DFT results

## ceria (CeO$_{2}$), -0.5% biaxial strain in the (001) plane
hybrid DFT (HSE06) results
theoretical band gap: 3.61 eV
observed: unstrained CeO2 (fluorite, Fm-3m): band gap 3.2 eV (single crystal, UV-visible absorption)

## ordered Zr$_{0.5}$Hf$_{0.5}$O$_{2}$ (P$\bar{4}$m2), +2% biaxial strain in the (001) plane, other dimensions held
DFT-PBE results
remark: without LO-TO splitting
maximum zone-center phonon frequency (no LO-TO splitting): 605 cm^-1